Q: What does DFT (LDA) give for tantalum pentoxide (Ta2O5) (Cmmm) (+1.5% uniaxial strain along [001])?
A: The calculated lowest direct band-gap energy E_dir is 2.561 eV.
When unstrained Ta2O5 (Amm2) is measured, the band gap is 4.0 eV (powder, diffuse reflectance).

Task: estimate the PET-OMAD-S (machine-learned potential) result for Ta2TiVC4 (C2/m) (-1.2% uniaxial strain along [010]).
Answer: strain-induced change in total energy 1.925 meV per atom and uniaxial stress (tension positive) -4.893 GPa

Task: estimate the DFT-PBEsol result for ordered Hg0.5Mg0.5Se (P3m1).
Answer: unit-cell edge length a 4.291 angstrom, lattice constant c 6.919 angstrom, crystallographic density Dx 5.762 g/cc and avg. NN distance rNN 2.601 angstrom

Task: estimate the spline MEAM (force field) result for tantalum (Ta) (Im-3m) (at 5 GPa).
Answer: average volume per atom 17.9 Å³/atom
In experiments on Ta (Im-3m) at ambient pressure, the volume is 18.06 Å³/atom (diffraction).

Task: estimate the WC result for L12 FeNi3 (Pm-3m) (+0.5% uniaxial strain along [001]) (remark: doubtful).
Answer: mean magnitude of the group velocity on the Fermi surface 3.180 10⁵ m/s

Q: What does GW (G0W0@PBEsol) give for InAl2P3 (I-4m2)?
A: The calculated band gap is 2.20 eV.

Task: estimate the GFN1-xTB (tight binding) result for HfNbZr2S8 (C222).
Answer: DOS within ~0.4 eV of EF 0.557 states/eV per atom

Task: estimate the PBE+U result for Li2Mn2B2O7 (P21/m).
Answer: formation energy -2.38 eV atom⁻¹